Computed values

Au3Co3Fe (space group R3m, no. 160) / MS-B86bl / net magnetization 1.23 μ_B/atom
EuFCl (space group P4/nmm, no. 129), -1% strain applied along the [001] axis / TASK / largest single-site spin moment (m_max) 6.627 Bohr magnetons
rutile ruthenia / r2SCAN+rVV10 / D(E) averaged from about 0.2 eV below to about 0.2 eV above E_F 0.510 states/eV per atom
Al3In4As4Sb3 (space group R3m, no. 160) / r2SCAN / atomic volume 28.8 Å³ per atom
ikunolite (Bi4S3) (space group R-3m) / LDA / D(E) averaged from about 0.2 eV below to about 0.2 eV above E_F 0.139 states/eV per atom
TiIrRhCd (space group F-43m) / r2SCAN / D(E) averaged from about 0.2 eV below to about 0.2 eV above E_F 0.218 states/eV per atom / average electron speed at the Fermi level 4.011 10⁵ m/s
Mg2HfZrIr2Ga2 (space group P-4m2) / HSE06 / calculated electronic band gap 0.00 eV
fcc Ar (space group Fm-3m) / HSE06+BSE / binding energy E_b of the lowest-energy direct exciton 2.462 eV / lowest bright exciton energy 7.737 eV / index of refraction n at a wavelength of 589 nm accounting for electron-hole attraction 1.397; vs experiment: exciton binding energy = 2.36 eV (solid, depends on the exciton model applied), refractive index = 1.291 (solid, at 589 nm, 20 K)
AlFe6Ge (space group P-6m2, no. 187), ferromagnetic / WC (remark: doubtful: it includes the strain energy of another functional's geometry) / enthalpy of formation -0.15 eV/atom
Sn4AgAu (space group P4/mmm, no. 123) / r2SCAN / calculated electronic band gap 0.00 eV
PbZrO3 (space group Amm2), +1.5% uniaxial strain along [001] / AK13 / calculated direct band gap 4.186 eV
Mg4Sb2S (space group I4/mmm, no. 139) / PBEsol / enthalpy of formation -0.53 eV/atom
rock-salt aluminium antimonide / PBEsol / ρ 5.331 g/cm³ / mean nearest-neighbour distance 2.851 Å / a-axis lattice constant 5.701 Å / shortest Al–X distance (X any atom) 2.851 Å; vs experiment: AlSb (cubic, F-43m): density = 4.26 g/cm³ (298 K)
LuY2La3O9 (space group P3m1, no. 156), -1.5% isotropic strain within the (10-10) plane / r2SCAN / conduction-band effective mass 2.06 m0
rubidium niobate (space group R3m, no. 160), in the unit cell of KNbO3 / PBEsol / elastic constant C33 280.1 GPa / elastic constant C44 44.80 GPa / Poisson's ratio (Hill) 0.335 / isotropic aggregate V_P 6.318 km s⁻¹ / polycrystalline shear wave velocity 3.149 km s⁻¹ / Θ_D (elastic) 449.5 K
Pt3AgRh4 (space group P2/m) / PBEsol / ρ 15.79 g/cm³ / mean nearest-neighbour distance 2.683 Å / a-axis lattice constant 5.481 Å / lattice parameter b 2.727 Å / c-axis lattice parameter 7.770 Å / angle β between the conventional lattice vectors a and c 90.18 °
Zn3Cd2Se3Te2 (space group Cm, no. 8), in the unit cell of Mg2Zn3Se3Te2 / HSE06 / calculated electronic band gap 1.69 eV
GeSi2 (space group Cmcm) / PET-OMat-S (machine-learned potential) / atomic volume 17.6 Å³ per atom
C10H16O5 (space group P1), at 1 GPa / rVV10 (remark: doubtful) / lattice parameter b 6.468 Å
magnesium molybdate (space group C2/c, no. 15) / rVV10 / enthalpy of formation -2.45 eV/atom; vs experiment: MgMoO4 (C2/m): formation enthalpy = -1400 kJ/mol, or -2.419 eV/atom (298 K, Kubaschewski's thermochemical tables)
ZrNbGaC (space group P-3m1), P3m1 order with 0% unlike pairs / HSE06 (remark: doubtful: it includes the strain energy of another functional's geometry) / energy difference ΔE with respect to the P-6m2 arrangement having 33% dissimilar-atom pairs 17.93 meV atom⁻¹
manganese tetraboride (space group Immm, no. 71), -2.4% isotropic strain within the (100) plane / PBEsol / a-axis lattice constant 2.966 Å / lattice parameter b 4.479 Å / c-axis lattice parameter 5.219 Å / ρ 4.704 g/cm³ / mean nearest-neighbour distance 1.736 Å / smallest first-neighbour distance of boron 1.670 Å; vs experiment: unstrained MnB4 (monoclinic): density = 4.45 g/cm³ (theoretical density)
Cu2PdTe6 (space group P-31m, no. 162), +1% isotropic strain within the (0001) plane / LDA / D(E) averaged from about 0.2 eV below to about 0.2 eV above E_F 0.539 states/eV per atom
violarite (FeNi2S4) (space group Fd-3m) / SevenNet-l3i5 (machine-learned potential) / atomic volume 14.7 Å³ per atom; vs experiment: volume = 15.14 Å³/atom (diffraction)